crystal; symmetry; case; experimental value; method; remark; result
Tl3Al3P3SbAs2; P31m; 2 GPa; -; PBEsol; -; "lattice parameter along the a axis 7.154 angstrom; length of lattice vector c 6.772 angstrom; mass density 5.856 g/cm3; mean NN distance 2.445 angstrom; minimum first-shell coordination distance d_min of P 2.352 angstrom; distance from phosphorus to the furthest atom in its first coordination sphere 2.558 angstrom"
Pd2In2Bi; P3m1; lattice parameters set to Ni2In2Bi values; -; LDA (VWN); -; electronic DOS in a window of about ±0.2 eV centered on the Fermi energy 0.424 states/eV per atom
Zr2Si3C5; P3m1; -; -; r²SCAN; -; hole conductivity effective mass (directional harmonic mean) 0.474 m0
Li2BiNbO6; R-3; 2 GPa; -; PBE; -; average volume per atom 11.4 Å3/atom
zincite (ZnO); -; -; volume 11.90 Å³/atom (298 K, diffraction); PBE+D3(BJ); -; average volume per atom 12.1 Å3/atom
AlB3N4; C2/m; -; -; rVV10; -; hole conductivity effective mass (directional harmonic mean) 1.605 m0
NiAs-type MnSe; P6_3/mmc; uniaxial strain ∥ [1-100]: +0.5%; -; PBE; -; lowest zone-centre optic mode frequency (negative when imaginary) 77.35 cm-1
Bi2InGaO6; P-6m2; -; -; PBEsol; -; E_f -1.42 eV per atom
Hf3Zr2N5; C2/m; -2.4% uniaxial strain along [001]; -; PBEsol; -; D(E_F) 0.293 states/eV per atom
BiSbSe3; -; 2D form; -; PBE; -; computed bandgap energy 0.69 eV
SnPtTe4; C2/m; -; -; optB88-vdW; -; E_f -0.19 eV per atom
Co2AgPd; P2/m; uniaxial strain ∥ [001]: -0.5%; -; PBEsol; -; "electronic DOS in a window of about ±0.2 eV centered on the Fermi energy 1.193 states/eV per atom; average band velocity magnitude at E_F 2.773 10⁵ m/s; spin polarization ratio near the Fermi energy -74.35 %; largest atomic spin magnetic moment 1.810 μB; strain energy 0.236 meV atom⁻¹; σ_uniaxial (tensile > 0) -1.029 GPa"
Mg5ZnO6; Cmmm; at 2.5 GPa; -; PBEsol; -; static dielectric constant ε_0 11.1
Gd3YV4O16; C222; -; -; PBE+U; -; "lattice parameter along the a axis 6.405 angstrom; b-axis length 10.30 angstrom; length of lattice vector c 10.30 angstrom"
ScInN2; R-3m; -; -; r²SCAN; -; average volume per atom 12.1 Å3/atom
TaTi3Si4; Pmmm; -; -; LDA; -; "mass density 6.403 g/cm3; mean NN distance 2.569 angstrom; lattice parameter along the a axis 3.526 angstrom; b-axis length 4.273 angstrom; length of lattice vector c 7.521 angstrom; ⟨d⟩ from the Ta site to its 12 NNs 2.742 angstrom"
SrNi5; P6/mmm; -; -; PBEsol; -; "mass density 7.600 g/cm3; mean NN distance 2.490 angstrom; lattice parameter along the a axis 4.983 angstrom; length of lattice vector c 3.873 angstrom; ⟨d⟩ from the Sr site to its 18 NNs 3.062 angstrom"
YLu2AlN4; R3m; -; -; optB86b-vdW; doubtful: the gap is so narrow that the bands may be inverted; hole conductivity effective mass (directional harmonic mean) 0.378 m0
ZrSiC2; P3m1; +1.6% (0001) biaxial strain, out-of-plane dimension fixed; -; LDA; -; electron effective mass 0.73 m0
SiGe; P3m1; -; -; PET-OMat-S (machine-learned potential); -; average volume per atom 22.0 Å3/atom
Ge2SiN4; Pm; uniaxial strain ∥ [010]: +1%; -; LDA; -; "lattice parameter along the a axis 7.836 angstrom; b-axis length 3.038 angstrom; length of lattice vector c 7.847 angstrom; mass density 4.700 g/cm3; mean NN distance 1.778 angstrom; minimum first-shell coordination distance d_min of N 1.731 angstrom"
In4GaSb5; R3m; -; -; PBE; doubtful; electronic DOS in a window of about ±0.2 eV centered on the Fermi energy 0.033 states/eV per atom
Ta5VN6; P-6; uniaxial strain ∥ [1-100]: +0.5%; -; r²SCAN; -; ⟨ε_⊥⟩ -0.126 %
GaAl3Sb4; P-4m2; 4 GPa; -; LDA; -; electron effective mass 0.30 m0